PBEsol gives a phosphorus substitutional on carbon (PC) in Nb₂CSn MAX phase (1-in-8 replacement) an a of 3.276 Å, a cell length c of 13.70 Å, a ⟨d_NN⟩ (dopant site, 6-fold coordination) of 2.360 Å and a change in average atomic volume of 2.401 %.
PBEsol gives TaNbN2 in P-6 an a of 5.190 Å and a cell length c of 5.785 Å.
PBE gives a nitrogen substitutional on germanium (NGe) in Sn₄GeC₃ in No. 215 (1-in-4 replacement) an a of 5.296 Å, a ⟨d_NN⟩ (dopant site, 4-fold coordination) of 2.249 Å and a change in average atomic volume of -4.243 %.
r²SCAN+D3(BJ) predicts that AgP₂VSe₆ in No. 5 has an a of 6.340 Å, a b-axis lattice constant of 10.99 Å, a cell length c of 6.950 Å, a crystal density of 4.985 g/cm3, an avg. NN distance r_NN of 2.297 Å and a ∠(a, c) of the conventional cell of 107.1 °. As measured, it has a = 6.34, b = 11.02, c = 6.982 Å (on the paper's own axes).
PBEsol gives an oxygen substitutional on carbon (OC) (next to 2 Nb and 4 Ta) in TaNbCN in No. 6 (25% O doping) an a of 5.123 Å, a b-axis lattice constant of 2.865 Å, a cell length c of 5.924 Å, a ⟨d_NN⟩ (dopant site, 6-fold coordination) of 2.256 Å and a change in average atomic volume of -0.606 %.
PBEsol predicts that Ba2Fe4P3Br3 in Amm2 has an a of 5.175 Å, a b-axis lattice constant of 7.702 Å, a cell length c of 13.30 Å, a crystal density of 5.206 g/cm3, an avg. NN distance r_NN of 2.463 Å and an average bond length from Ba to its 12 closest atoms of 3.447 Å.
PBE predicts that magnesium zinc tungsten oxide (MgZnW₂O₈) in No. 3 has an a of 4.738 Å, a b-axis lattice constant of 5.785 Å and a cell length c of 4.967 Å.
PBEsol predicts that a zirconium substitutional on titanium (ZrTi) in Ti₂AlC MAX phase (1-in-16 replacement) has an a of 3.055 Å, a cell length c of 13.71 Å, a ⟨d_NN⟩ (dopant site, 3-fold coordination) of 2.216 Å and a change in average atomic volume of 1.626 %.
PBE gives SnGe₃Si₂N₈ in No. 6 an a of 7.949 Å, a b-axis lattice constant of 3.102 Å and a cell length c of 8.061 Å.
PBE predicts that intermetallic AgAl in No. 166 has an a of 2.959 Å, a cell length c of 26.96 Å, a crystal density of 6.571 g/cm3, an avg. NN distance r_NN of 2.759 Å and a minimum nearest-neighbour distance of 2.759 Å. Experimentally, AgAl (R-3m) has a = 2.975, c = 26.884 Å (diffraction).
PBE gives Te substituting for As (next to 4 In) in In3Ga2As5 in I-4m2 (20% Te) an a of 4.355 Å, a cell length c of 31.23 Å, a ⟨d_NN⟩ (dopant site, 4-fold coordination) of 2.945 Å and a change in average atomic volume of 8.785 %.
PBEsol predicts that iridium oxide (IrO₂) in No. 136 has an a of 4.479 Å, a cell length c of 3.157 Å, a crystal density of 11.76 g/cm3, an avg. NN distance r_NN of 1.956 Å and a minimum nearest-neighbour distance of 1.956 Å. As measured, IrO2 (P42/mnm) has a = 4.5, c = 3.15 Å (C4 (rutile) type) and a density of 11.7 g/cm³ (tetragonal, 298 K).
PBE gives a phosphorus substitutional on carbon (PC) (next to 6 Ti) in niobium titanium carbide (NbTi₃C₄) in No. 166 (1-in-16 replacement) an a of 3.125 Å, a cell length c of 30.55 Å, a ⟨d_NN⟩ (dopant site, 6-fold coordination) of 2.330 Å and a change in average atomic volume of 2.963 %.
PBEsol gives a zinc substitutional on lithium (ZnLi) in potassium lithium selenide (KLiSe) in No. 129 (1-in-16 replacement) an a of 4.463 Å, a cell length c of 7.238 Å, a ⟨d_NN⟩ (dopant site, 4-fold coordination) of 2.671 Å and a change in average atomic volume of 1.152 %.
PBEsol gives ordered InAs₀.₅P₀.₅ in No. 156 an a of 4.219 Å, a cell length c of 6.934 Å, a crystal density of 5.211 g/cm3, an avg. NN distance r_NN of 2.571 Å and an average bond length from P to its 4 closest atoms of 2.565 Å.
PBEsol gives cubic CsPbCl₃ an a of 5.615 Å, a crystal density of 4.187 g/cm3, an avg. NN distance r_NN of 3.040 Å and an average bond length from Cl to its 2 closest atoms of 2.808 Å. Measurements on it find a = 5.605 Å (perovskite, high-temperature form, above 47 C) and a density of 4.168 g/cm³ (cubic perovskite, 323 K, X-ray density).